- 2H delafossite CuInO2, -2% biaxial strain parallel to (0001): GGA-PBEsol (remark: without LO-TO splitting) highest zone-center phonon 718 cm-1 [experiment: unstrained CuInO2 (3-layer polytype, R-3m): highest zone-centre phonon 678 cm⁻¹ (powder, Raman)]
- Cd2ZnCl6, 2D slab, isotropic in-plane strain of +1.2%: LDA (remark: without LO-TO splitting) highest zone-center phonon 249 cm-1
- PdNiAu2Sn4 [P-3m1]: MACE-MPA-0 (machine-learned potential) (remark: without LO-TO splitting) highest zone-center phonon 205 cm-1
- ordered GaSb0.8As0.2 [R3m]: PET-OMat-S (machine-learned potential) (remark: without LO-TO splitting) highest zone-center phonon 238 cm-1
- tiemannite (HgSe), +1.5% biaxial strain parallel to (001): r²SCAN (remark: without LO-TO splitting) highest zone-center phonon 116 cm-1 [experiment: unstrained HgSe (F-43m): highest zone-centre phonon 133 cm⁻¹ (90 K, Raman scattering)]
- Pb3SSe2 [P-3m1]: GGA-PBEsol (remark: without LO-TO splitting) highest zone-center phonon 200 cm-1
- ordered PbHf0.5Zr0.5O3 [Pmm2]: MACE-MPA-0 (machine-learned potential) (remark: without LO-TO splitting) highest zone-center phonon 691 cm-1
- MgCuO2 [P3m1]: PET-OMat-S (machine-learned potential) (remark: without LO-TO splitting) highest zone-center phonon 553 cm-1